{"formula": "NbGaC₂", "sg": "P6₃mc, hexagonal", "case": "+3% (112̄0) biaxial strain", "xc": "PBEsol", "remark": "without LO-TO splitting", "highest zone-center phonon frequency [cm⁻¹]": 768}
{"formula": "CdSnO2", "case": "sheet, on the lattice of PbSnO2", "xc": "PBE", "mean distance to the nearest neighbour [Å]": 2.140, "height between the outermost atoms [Å]": 2.001, "mean distance from the Cd site to its 4 nearest neighbours [Å]": 2.259}
{"formula": "trigonal Te", "sg": "P3₂21, trigonal", "case": "P = 0.5 GPa", "experiment": "Te (trigonal, P3121) at ambient pressure: highest zone-centre phonon 140 cm⁻¹ (300 K, Raman scattering)", "xc": "PBE+D3(BJ)", "remark": "without LO-TO splitting", "highest zone-center phonon frequency [cm⁻¹]": 127}
{"formula": "GdRh3B", "sg": "Pm-3m", "case": "+1.5% shear strain between [110] and [001]", "xc": "PBEsol", "mean distance to the nearest neighbour [Å]": 2.251, "shortest distance from Rh to its first shell of neighbours [Å]": 2.082, "longest distance from Rh to its first shell of neighbours [Å]": 2.082}
{"formula": "NiCo₂Si₆", "sg": "P3̄m1, trigonal", "xc": "PET-OMat-S (machine-learned potential)", "volume [Å³ per atom]": 12.9}
{"formula": "M'-TaYO₄", "case": "uniaxial strain ∥ [010]: +2%", "xc": "PBE", "energy relative to the unstrained cell [meV/atom]": 1.181, "uniaxial stress, positive in tension [GPa]": 1.622}
{"formula": "Al₅Co₃Ir₂", "sg": "P6̄m2, hexagonal", "xc": "PET-OMat-S (machine-learned potential)", "elastic constant C44 [GPa]": 14.99, "Poisson's ratio (Hill average)": 0.352}
{"formula": "Ag2CuSn", "sg": "Pmm2", "xc": "PET-OMat-S (machine-learned potential)", "bulk modulus [GPa]": 81}
{"formula": "NiRuPd₂Ge₂", "sg": "P6̄m2, hexagonal", "xc": "PBEsol", "lattice constant a [Å]": 4.171, "lattice constant c [Å]": 5.431, "density [g/cm³]": 10.51, "mean distance to the nearest neighbour [Å]": 2.487}
{"formula": "ZnAlInO₄", "sg": "R3m, rhombohedral", "xc": "SevenNet-l3i5 (machine-learned potential)", "formation energy [eV per atom]": -2.04}
{"formula": "SnGeSi₄", "sg": "P3m1, trigonal", "xc": "PBE", "formation energy [eV per atom]": 0.11}
{"formula": "Ta4CN", "sg": "P312", "xc": "PBE", "remark": "doubtful: it includes the strain energy of another functional's geometry", "formation energy [eV per atom]": -0.84}
{"formula": "CaFe2ZrO6", "sg": "R32", "case": "on the lattice of CaAl2ZrO6", "xc": "PBEsol", "net magnetic moment [μB per atom]": 0.50}
{"formula": "Al₃Ni₉C", "sg": "P4/mmm, tetragonal", "xc": "PBE", "density [g/cm³]": 7.121, "mean distance to the nearest neighbour [Å]": 2.238, "lattice constant a [Å]": 3.708, "lattice constant c [Å]": 10.54, "mean distance from the Al site to its 12 nearest neighbours [Å]": 2.578}
{"formula": "SnGeTi₂O₈", "sg": "Pmmm, orthorhombic", "case": "uniaxial strain ∥ [001]: +1.6%", "xc": "MS2", "theoretical band gap [eV]": 1.76}
{"formula": "Hf₆S₁₀TeSe", "case": "free-standing 2D crystal, in-plane strain: +1%, biaxial", "xc": "PBE", "energy relative to the unstrained cell [meV/atom]": 1.890, "mean in-plane stress, positive in tension [N/m]": 0.870}